r2SCAN run on monoclinic PdSe2 finished: volume = 21 Å³/atom [experiment: PdSe2 (Pbca): volume = 21.20 Å³/atom (diffraction)]
r2SCAN run on MgRuO4 [P2/c] finished: volume = 11 Å³/atom